Computed values

formula  space group  case  theory  remark  volume [Å³ per atom]  observed
Lu2NiO4  Fmmm  -  GAM  -  12.2  -
ordered GeSe0.8Te0.2  I4/mmm  -  r²SCAN  -  23.1  -
rock-salt ZrS  Fm-3m  -  PET-OMat-S (machine-learned potential)  -  17.9  ZrS (P4/nmm): volume 19.88 Å³/atom (diffraction)
In4PbGe3Te4  Pm  (001) in-plane biaxial strain of +0.75%  rVV10  -  34.8  -
MnFe3Co2Ni2  Amm2  pressurized to 10 GPa  MACE-MPA-0 (machine-learned potential)  -  10.8  -
Cu3Au-type PtCu3  -  +3% [110] uniaxial strain  r²SCAN  -  12.6  -
Au4AgSb  C2/m  -  PET-MAD-S 1.6 (machine-learned potential)  doubtful: it relaxed to a cell whose proportions differ from the given one's by over 8%  19.0  -
Mn3CoNi4  I4/mmm  -  SevenNet-0 (machine-learned potential)  doubtful: it relaxed to a cell whose proportions differ from the given one's by over 8%  11.8  -
Ti3V3MoCo  R-3  -  r²SCAN+rVV10  -  14.2  -
K2AuCuSe2  C2/m  (010) in-plane biaxial strain of +0.75%  MACE-MPA-0 (machine-learned potential)  -  33.0  -
Hf2ZrSiO8  P-42m  -  HSE  -  10.3  -
Sn8GaN4  I4/m  -  r²SCAN  -  20.5  -
In2Al4As5Bi  P3m1  -  MACE-MPA-0 (machine-learned potential)  -  26.9  -
BaCdAsF  P4/nmm  -  GGA-PBEsol  -  22.6  -
C16H12Te2  P21/c  -  HSE06+D3  -  12.3  -
SnPbSi4CGe5  R3  (0001) in-plane biaxial strain of +1.6%  r²SCAN  -  22.0  -
nitronium nitrate (N2O5)  P63/mmc  pressurized to 0.5 GPa  HSE06+D3  -  11.7  N2O5 (P63/mmc) at ambient pressure: volume 11.89 Å³/atom (diffraction)
Pd5Bi  Cmme  +0.75% [100] uniaxial strain  PET-OMat-S (machine-learned potential)  -  16.9  -
beta-TeO3  -  -  GGA-PBEsol  -  11.7  volume 11.27 Å³/atom (diffraction)
Hg2Be2SeTe3  P3m1  -  r²SCAN-L  -  27.6  -
Co2Au3In2Bi  Pmm2  pressurized to 8 GPa  GGA-PBEsol  -  17.1  -
MoCr5AlGa  Pmm2  (001) in-plane biaxial strain of +1.2%  PET-MAD-S 1.6 (machine-learned potential)  -  12.6  -
ZrS3  P21/m  -0.75% [001] uniaxial strain  GFN1-xTB (tight binding)  doubtful: it relaxed to a cell whose proportions differ from the given one's by over 8%  18.9  -
FeCoSi  Pnma  -  CHGNet 0.3.0 (machine-learned potential)  -  10.7  -
WN  Pnma  -  GGA-PBEsol  -  10.0  WN (P-6m2): volume 10.23 Å³/atom (diffraction)
C11b Cr2Al  -  +1.5% [001] uniaxial strain  PET-OMat-S (machine-learned potential)  -  12.9  -
AlGa4NP4  P1  -  GFN1-xTB (tight binding)  -  20.1  -
Ti2Ta5  I4/mmm  (100) in-plane biaxial strain of -2.4%  r²SCAN  -  17.6  -
PdAuAl2  Fm-3m  -  GGA-PBEsol  -  14.9  -
ordered In0.8Ga0.2N  I-4  -  SOGGA11  -  14.8  -
Mg3Sn3Se2Te4  C2/m  -  HSE  -  27.8  -
Nb3W2Mo2  R-3m  -  PET-OMat-S (machine-learned potential)  -  16.8  -